Nb₂ZnC in P6₃/mmc by HSE06 hybrid DFT → volume 14.5 Å³/atom
In₅AlGa₂N₈ in Cm by r2SCAN meta-GGA → volume 13.8 Å³/atom
Ta₃Mo₅ in P4̄m2 by EAM (force field) → volume 16.3 Å³/atom
HfZrRu₂Sb₂ in P4̄m2 by HSE06 hybrid DFT → volume 20.6 Å³/atom
SiP in R3m by r2SCAN+D3(BJ) → volume 20.3 Å³/atom; vs experiment: SiP (Cmc21): volume = 20.64 Å³/atom (293 K, diffraction)
CaO (quicklime), ε_[110] = +1.5%, uniaxial by r2SCAN meta-GGA → volume 14.0 Å³/atom; vs experiment: unstrained CaO (Fm-3m): volume = 13.91 Å³/atom (diffraction)
CoB (cobalt monoboride) in Pnma by HSEsol → volume 7.3 Å³/atom; vs experiment: volume = 7.86 Å³/atom (diffraction)
NbVNi₂ in Imma by HSE03 → volume 13.0 Å³/atom
HgMgC4N4S4 in I-4 by DFT (PBEsol) → volume 21.0 Å³/atom
CsVAs₂ in Fd3̄m by HSE06 hybrid DFT → volume 35.7 Å³/atom
Ta2NbAu in P4/mmm by DFT-LDA → volume 17.0 Å³/atom
Sc₃YAlN₅ in I4mm by PET-MAD-S 1.6 (machine-learned potential) → volume 11.6 Å³/atom